Simulation summary

AM05 predicts that SrZnNF [P4/nmm] has an energy of formation of -1.73 eV per atom.

PBEsol+D3(BJ) gives a (1 1 0) slab of BeZnSe$_{2}$ [I$\bar{4}$2d] (thickness t = 9.7 Å) an electron affinity of 3.32 eV.

MACE-MPA-0 (machine-learned potential) predicts that neutral As$_{Sb}$ in In$_{2}$GaSbAs$_{2}$ [P3m1] (pure-element reservoirs, 24-atom supercell) has a defect formation energy of -0.20 eV.

rev-vdW-DF2 gives Zn$_{Fe}$ in CdI2-type FeI$_{2}$ (substitution level 1/8) a density of states within about 0.4 eV of the Fermi level of 0.942 states/eV per atom, a spin polarisation near the Fermi level of -10.88 %, a net spin moment of the cell of 3.985 μB and a largest spin moment on one atom of 3.346 μB.

RPBE predicts that the (110) surface of zinc-blende InSb [F-43m] (9.1 Å film) (remark: doubtful: it includes the strain energy of another functional's geometry) has a surface energy of 0.27 J/m².

RPBE gives a (1 0 0) slab of SnSiO$_{4}$ [I$\bar{4}$] (thickness t = 10.5 Å) an ionization potential of 7.82 eV.

CHGNet 0.3.0 (machine-learned potential) predicts that Ca$_{6}$CoNiTi$_{2}$O$_{12}$ [R32] has a transverse speed of sound in a polycrystal of 3.449 km/s and an elastic Debye temperature of 497.4 K.

DFT (PBE) predicts that a (0 0 1) slab of HfZr$_{2}$CN$_{2}$ [Immm] (thickness t = 19.6 Å) has a density of states within about 0.2 eV of the Fermi level of 0.312 states/eV per atom.

PW91 predicts that a (11$\bar{2}$0) slab of Al$_{2}$PAs [R3m] (thickness t = 17.7 Å) has an ionization potential of 5.51 eV.

PBE+D3(BJ) gives I$_{Te}$ in Mo$_{2}$S$_{2}$SeTe [P3m1] (substitution level 1/4) a calculated gap between filled and empty levels of 0.000 eV.

r2SCAN meta-GGA predicts that the (001) surface of MgGeO3 [C2/m] (11.5 Å film) has a calculated smallest direct gap of 1.925 eV. In the lab, bulk MgGeO3 (Pbca) shows an optical gap of 5.68 eV (polycrystal, 295 K, diffuse reflectance).

PET-OMat-S (machine-learned potential) predicts that a (1 1 0) slab of InBi [F$\bar{4}$3m] (thickness t = 9.5 Å) has a surface energy of 0.24 J/m².